DFT results

crystal; space group; case; theory; result; lab value
CaAuAl6; P4/mmm; -; PBEsol; K_0 77 GPa; -
HfZr2TiO8; Imm2; -; PBEsol; formation energy -3.36 eV atom⁻¹; -
aluminum orthoniobate; I4_1md; +2.25% shear strain between [001] and [100]; MACE-MPA-0 (machine-learned potential); "elastic strain energy 1.760 meV atom⁻¹; shear component of the stress tensor 2.338 GPa"; -
SnSTe; C2/m; +0.8% biaxial strain in the (100) plane; r2SCAN+rVV10; lowest zone-center optical phonon frequency (negative if imaginary) 60.38 cm⁻¹; -
orthorhombic tungsten monophosphide; -; +2% uniaxial strain along [100]; LDA; calculated bandgap 0.00 eV; unstrained WP (B31, Pnma): band gap = 0 eV (a metal, no gap)
Mg2Ag6B; Fm-3m; -; BEEF-vdW; lowest zone-center optical phonon frequency (negative if imaginary) 53.36 cm⁻¹; -
Sr2Ga3Al; P-6m2; -; HSE06; calculated bandgap 0.00 eV; -
Zr2N2Te; P6_3/mmc; -; MS-PBEl; electronic density of states near the Fermi level (within about 0.2 eV) 0.102 states/eV per atom; -
In2AlGaSe4; C2; -; PET-MAD-S 1.6 (machine-learned potential); formation energy -0.66 eV atom⁻¹; -
Mo2S3Se; Pm; -; rVV10; calculated bandgap 0.00 eV; Mo2S3Se (alloy, P63/mmc): optical gap = 1.79 eV (1 layer, photoluminescence)
orthorhombic perovskite yttrium indate; -; at 3 GPa; PET-MAD-S 1.6+D3(BJ) (machine-learned potential); volume per atom 12.6 Å³ per atom; YInO3 (P63cm) at ambient pressure: volume = 13.86 Å³/atom (diffraction)
WVC2; P31m; -; PET-OMat-S (machine-learned potential); formation energy 0.07 eV atom⁻¹; -